Calculated properties

AuPd3Ca2 (R-3m); r2SCAN; states at Fermi level with spin-orbit coupling: 0.40 per eV per atom
FePCl8 (Pbcm); r2SCAN+U+rVV10; mean Bader basin volume (Fe): 11.1 Å³; mean Bader basin volume (P): 5.8 Å³; mean Bader basin volume (Cl): 31.9 Å³
Cs3NaPb2F9 (P-3m1); r2SCAN; interband ε2 (3 eV): 0.60; interband ε2 (5 eV): 0.32
YPu2F8 (C2/m); r2SCAN+U; states at the Fermi level per eV per atom of its element (Y 4d): 0.017; states at the Fermi level per eV per atom of its element (Pu 6d): 0.033; states at the Fermi level per eV per atom of its element (Pu 5f): 3.38; states at the Fermi level per eV per atom of its element (F 2p): 0.015
InZn2Sr4 (R-3m); r2SCAN; states at the Fermi level per eV per atom of its element (Sr 4d): 0.92; states at the Fermi level per eV per atom of its element (Zn 3d): 0.004; states at the Fermi level per eV per atom of its element (In 5s): 0.073; states at the Fermi level per eV per atom of its element (In 5p): 0.27
CsCu3MnSe4 (P21/m); r2SCAN; nearest neighbours (Mn–Se): 2.35 Å; nearest neighbours (Cu–Se): 2.37 Å; nearest neighbours (Cs–Se): 3.63 Å
Pu2NCl3 (Iba2); r2SCAN+U; largest spin moment within a sphere: 4.31 μB; best other order less best altermagnet: -9.7 meV per magnetic atom
C5H4O2N2 (P2_1); r2SCAN+rVV10; volume: 9 Å³/atom [observed: volume = 10.17 Å³/atom (294 K, diffraction)]